Simulation summary

We ran MACE-MPA-0 (machine-learned potential) on Au2HgPbTe4 in I-42m, tetragonal and found that its c44 is 7.77 GPa, its ν_VRH is 0.408, its polycrystalline P-wave velocity is 2.370 km/s, its transverse sound velocity vt of the polycrystalline aggregate is 0.933 km/s and its Debye temperature from elastic constants is 95.59 K.
We ran GGA-PBEsol on CdMgSe5Zn3 in Imm2, orthorhombic (remark: doubtful) and found that its mean high-frequency relative permittivity is 6.878, its mean κ_lat (T = 300 K) is 6.205 W/m·K, its orientation-averaged phonon thermal conductivity at room temperature for isotopically pure material is 6.399 W/m·K and its direction-averaged n(0) is 2.623.
When Hf2RhCu3 in P4mm (at 4 GPa) is calculated with r²SCAN, the lowest ω_opt(Γ) (< 0 if imaginary) is 79.12 1/cm.
We ran PET-OMAD-S (machine-learned potential) on fluorite-type PtSn2 and found that its average volume per atom is 22.3 Å³ per atom. Experiment gives it a volume of 22.19 Å³/atom (diffraction).
We ran optB88-vdW on AlAs3GaIn2N in Pmm2, orthorhombic and found that its average volume per atom is 23.1 Å³ per atom.
We ran LAK on Cl2FK in P4/mmm, tetragonal and found that its E_form is -1.62 eV/atom.
When Na2S5 in C2/m is calculated with SevenNet-l3i5 (machine-learned potential), the lowest ω_opt(Γ) (< 0 if imaginary) is -271.9 1/cm.
When N2Ti3Zn in P6_3/mmc, hexagonal is calculated with PET-MAD-S 1.6 (machine-learned potential), the lowest ω_opt(Γ) (< 0 if imaginary) is 62.74 1/cm.
When K2Na2OSe in P4mm, tetragonal ((100) plane strained biaxially by +1.6%, remaining dimensions unchanged) is calculated with r²SCAN, the lowest ω_opt(Γ) (< 0 if imaginary) is -47.94 1/cm, the mean high-frequency relative permittivity is 3.387 and the direction-averaged n(0) is 1.840.
We ran WC on As3GePSiZn2 in P1, triclinic and found that its computed direct gap Eg,dir is 0.870 eV.
We ran OFR2 on MgScAu2Si2 in P-6m2 and found that its average volume per atom is 17.2 Å³ per atom.
We ran MACE-MPA-0 (machine-learned potential) on SSc2Se3Y2 in Pm, monoclinic and found that its average volume per atom is 21.9 Å³ per atom.
When I4In2Se in I4/mmm, tetragonal is calculated with r²SCAN, the computed energy gap is 0.88 eV.
We ran rSCAN on LaMnSi in P4/nmm, tetragonal and found that its DOS within ~0.2 eV of EF is 0.547 states/eV per atom, its spin polarisation in the vicinity of the Fermi level is -75.22 % and its maximum local spin moment is 2.448 μ_B. In the lab, it shows an ordered moment of 3.27 μB (powder, for Mn, 1.4 K, neutron diffraction).
We ran BEEF-vdW on Al3BP3Sb in Pmm2, orthorhombic and found that its average volume per atom is 20.4 Å³ per atom.
When P2Ru2Ti in I4/mmm, tetragonal (fixed ScRu2P2 cell) is calculated with HSE, the computed energy gap is 0.00 eV.
When WRuIr2 in Cmcm is calculated with GGA-PBEsol, the Debye temperature from elastic constants is 465.6 K.
When CGe2Pb5 in I-42m, tetragonal is calculated with HSE, the E_form is 0.63 eV/atom.
We ran GGA-PBEsol on AuInNiSn in P3m1, trigonal ((11-20) biaxial strain, ε = +0.75%) and found that its dimensionless electron–phonon coupling λel-ph is 0.382 and its conduction-electron mean free path at room temperature is 11.43 nm.
We ran GGA-PBEsol on Ag4As2Sr in R-3m, rhombohedral and found that its E_form is -0.33 eV/atom.
When AsS2Y3 in P-3m1, trigonal is calculated with HSE, the computed energy gap is 0.00 eV.
When HfTiMoPt in P4mm is calculated with PBEsol+SOC, the DOS within ~0.2 eV of EF is 0.720 states/eV per atom.
When Zr5VAu2 in P-4m2 is calculated with r²SCAN (remark: not the ground state; without LO-TO splitting), the highest optical phonon frequency at Γ is 248 1/cm.
When RbNaTeI6 in P312 is calculated with LDA, the E_form is -1.00 eV/atom.
We ran r²SCAN on Ba2IN2 in C2/c, monoclinic (remark: without LO-TO splitting) and found that its highest optical phonon frequency at Γ is 1283 1/cm.
We ran r²SCAN on AgCoSe2 in C2/m, monoclinic and found that its highest Gamma-point phonon wavenumber of the calculated cell is 313.9 1/cm.
We ran GGA-PBEsol on Ag3BiTe4 in I4/mmm (remark: without LO-TO splitting) and found that its highest optical phonon frequency at Γ is 141 1/cm.
When Ga2GdIr2 in I4/mmm, tetragonal is calculated with HSE (remark: without LO-TO splitting), the highest optical phonon frequency at Γ is 260 1/cm.
When TaTiZn4 in Pmmm, orthorhombic is calculated with GGA-PBEsol, the lowest ω_opt(Γ) (< 0 if imaginary) is 96.16 1/cm, the dimensionless electron–phonon coupling λel-ph is 0.526 and the conduction-electron mean free path at room temperature is 3.137 nm.
We ran r²SCAN on strontium disilicide in R-3m, rhombohedral and found that its E − E(I41/amd) is 7.99 meV atom⁻¹.
We ran vdW-DF-cx on calcium tungsten oxide in P2/c, monoclinic ((100) biaxial strain, ε = -1.6%) and found that its average volume per atom is 12.3 Å³ per atom. As measured, unstrained CaWO4 (I41/a) has a volume of 13.03 Å³/atom (diffraction).
We ran GGA-PBEsol on GaAl3Sb4 in P-4m2 and found that its c13 is 39.81 GPa, its c33 is 80.37 GPa, its c44 is 37.25 GPa, its ν_VRH is 0.268, its Vickers hardness predicted by an empirical model is 4.443 GPa and its polycrystalline P-wave velocity is 4.519 km/s.